Formula & Symmetry & Case & Method & Volume [Å³/atom] & lab value \\
\hline
Hf$_{2}$ZrTi$_{3}$H$_{6}$ & Pm, No. 6 & - & SevenNet-0 (machine-learned potential) & 11.4 & - \\
Hf3Zr3Al6C10 & P3m1 & +3% biaxial strain in the (11-20) plane & PBE & 12.7 & - \\
ordered W$_{0.5}$Mo$_{0.5}$ & R3, No. 146 & - & MACE-MPA-0 (machine-learned potential) & 16.0 & - \\
Zn5S3Se2 & R3m & at 3 GPa & PET-OMAD-S (machine-learned potential) & 19.7 & - \\
TiMoCSn & Pmm2, No. 25 & at 3 GPa & LDA & 16.4 & - \\
WReS$_{4}$ & P-6m2, No. 187 & at 3 GPa & rev-vdW-DF2 & 16.8 & - \\
HfNiGe & F-43m & +2% biaxial strain in the (001) plane & PBE & 17.3 & - \\
ordered Ge$_{0.25}$Sn$_{0.375}$Si$_{0.375}$ & R3m, No. 160 & at 1 GPa & MACE-MPA-0 (machine-learned potential) & 25.9 & - \\
ordered LiTa$_{0.5}$Nb$_{0.5}$O$_{3}$ & R3, No. 146 & R3 order with 40% unlike pairs & MACE-MPA-0 (machine-learned potential) & 11.7 & - \\
MgSiO$_{3}$ perovskite & - & -0.75% uniaxial strain along [100] & LDA & 8.0 & unstrained MgSiO3 (Pnma): volume 8.14 Å³/atom (298 K, diffraction) \\
GdCu$_{5}$ & P6/mmm, No. 191 & -1% biaxial strain in the (0001) plane & r²SCAN & 14.5 & unstrained GdCu5 (P6/mmm): volume 14.93 Å³/atom (diffraction) \\
hcp Y & - & - & PBEsol & 31.2 & volume 33.01 Å³/atom (diffraction) \\